Calculated properties

Crystal	Symmetry	System	Theory	Remark	Result	experiment
tetragonal Hf-Mn-Zn compound HfMn$_2$Zn$_3$	#123	-	MACE-MPA-0 (machine-learned potential)	-	ΔE$_f$ -0.04 eV/atom	-
rhombohedral Ti$_2$Si$_5$C$_7$	#160	-2.25% biaxial strain in the (0001) plane	r²SCAN	-	harmonic average of the effective mass of holes over crystal directions 0.825 m0; energy relative to the unstrained structure 18.35 meV/atom; avg. in-plane stress (+ = tension) -12.12 GPa	-
tetragonal Co-Pd-Pt-Cu compound Co$_4$Pd$_4$PtCu$_4$	#87	-	PET-OMat-S (machine-learned potential)	without LO-TO splitting	ω$_{max}$(Γ) 235 cm^-1	-
36H-SiC	-	+6.75% shear strain between [0001] and [11-20]	TASK	-	calculated energy band gap 2.00 eV	unstrained SiC (6H, P63mc): band gap = 3.03 eV (300 K)
triclinic C$_{12}$H$_{10}$CuN$_{12}$	#2	-	r²SCAN	-	maximum site-projected spin moment 0.680 μB	-
matlockite-type BaFBr	-	-	optB88-vdW	-	volume 26.0 Å3/atom	volume = 25.20 Å³/atom (diffraction)
orthorhombic lead tin sulfide (Pb$_2$SnS$_3$)	#59	-	HSE	-	calculated lowest direct band-gap energy E$_{dir}$ 1.196 eV	-
Y3PdNiCuAl3	P-6	-	SevenNet-0 (machine-learned potential)	-	volume 19.3 Å3/atom	-